Mn3CoSi4 (#146); r2SCAN; mean E_vac for a set of vacancies: 1.09 eV
MgPt (P4/mmm), (101) surface, slab: large; r2SCAN; H adsorption energy (r2SCAN): -0.64 eV; S adsorption energy (r2SCAN): -1.36 eV; r2SCAN-calculated ΔΔE_ads(H − S): 0.72 eV
IrO3 (Im-3), (110) surface; r2SCAN; vacuum work function: 6.8 eV
ordered CrBr1.5Cl1.5 (#146); r2SCAN+U+rVV10; energy of exfoliation: 13.2 meV/Å^2
Ti3Pt7Cu4 (#65); r2SCAN; bulk modulus K: 218 GPa
SrTh13RuS13 (#146); r2SCAN+rVV10; E_form: -2.0 eV per atom
Rb2WO4 (#12); r2SCAN; cell volume per atom: 20 Å³ per atom; vs experiment: volume = 20.38 Å³/atom (diffraction)
Co3Ni2Pt (#2); r2SCAN; bulk modulus K: 223 GPa
Mg4TiNbRh4 (#65); r2SCAN; net spin moment: 0.0 μB per atom
Cs6Cu3MnTa2Se4S8 (#70); r2SCAN; shear modulus G: 8 GPa; E-modulus: 21 GPa
AgCuReCl6 (#4); optB86b-vdW; maximum local magnetic moment: 1.57 Bohr magnetons; μ_0M_s: 0.00 T; energy change from FM to the most stable non-FM ordering: -29 meV per magnetic atom
GeSi2O6 (#15); r2SCAN+rVV10; E_form: -2.6 eV per atom